Calculated properties

Compound & Space group & Case & experimental value & Functional & Average volume per atom [Å³ per atom] \\
\hline
trigonal ordered Ba₀.₂₅Sr₁.₇₅Au & P3m1, no. 156 & - & - & SevenNet-l3i5 (machine-learned potential) & 45.2 \\
rhombohedral MgB₂SiO₆ & R-3, no. 148 & - & - & TM & 8.2 \\
tetragonal ordered Sc₀.₇₅In₀.₂₅N & I4/mmm, no. 139 & under 1.5 GPa pressure & - & PET-OMat-S (machine-learned potential) & 11.8 \\
tetragonal intermetallic VAuGa₂ & P4/mmm, no. 123 & - & - & r2SCAN-L & 15.5 \\
MgHgI2 & P63/mmc & - & - & r2SCAN & 42.9 \\
orthorhombic strontium lutetium silver sulfide SrLuAgS₃ & Cmcm, no. 63 & - & - & PET-OMAD-S (machine-learned potential) & 21.6 \\
tetragonal intermetallic NiIn₂ & P4/mmm, no. 123 & - & - & r2SCAN+rVV10 & 19.2 \\
tetragonal intermetallic CoNi₂Cd₃ & P4/mmm, no. 123 & - & - & PBEsol & 14.3 \\
orthorhombic barium strontium copper oxide BaSrCu₃O₅ & Amm2, no. 38 & - & - & r2SCAN+rVV10 & 13.9 \\
orthorhombic copper mercury telluride Cu₂HgTe₂ & Pmmn, no. 59 & - & - & HSE06 & 22.3 \\
rhombohedral lutetium rhodium fluoride LuRhF₆ & R-3, no. 148 & - & - & rev-vdW-DF2 & 13.7 \\
Cs5F4Cl & C2/m & - & - & PET-MAD-S 1.6 (machine-learned potential) & 29.9 \\
wurtzite GaP & - & (11-20) plane strained biaxially by +1% & unstrained GaP (F-43m): volume 20.24 Å³/atom (diffraction) & PET-OMAD-S (machine-learned potential) & 20.4 \\
monoclinic Zr₂Mo₂CN & P2/m, no. 10 & - & - & HSE06 & 14.0 \\
tetragonal intermetallic Li₂Cu & P4/mmm, no. 123 & - & - & r2SCAN & 14.4 \\
tolovkite (IrSbS) & P213 & - & IrSbS (Pca21): volume 18.23 Å³/atom (diffraction) & PET-OMat-S+D3(BJ) (machine-learned potential) & 18.3 \\
Mg2ZrAu4Ge & P4/mmm & - & - & HSE06 & 18.4 \\
tetragonal intermetallic HfTiMoAu & P4mm, no. 99 & - & - & PBEsol & 17.1 \\
Sc2ZnIn & P4/mmm & - & - & LDA & 19.0 \\
L12 TiIr₃ & - & (111) plane strained biaxially by +2% & unstrained TiIr3 (Pm-3m): volume 14.36 Å³/atom (diffraction) & vdW-DF3-opt1 & 14.7 \\
Sc6In2O & Fm-3m & - & - & PBEsol & 19.5 \\
orthorhombic Li₃Ti₃Ir₃SnSi₂ & Imm2, no. 44 & (100) plane strained biaxially by +2.25% & - & r2SCAN & 14.4 \\
orthorhombic W₃S₈O & Cmmm, no. 65 & - & - & HSE06 & 26.0 \\
monoclinic calcium lanthanum titanium oxide CaLa₂TiO₆ & C2/m, no. 12 & - & - & PBEsol & 13.3 \\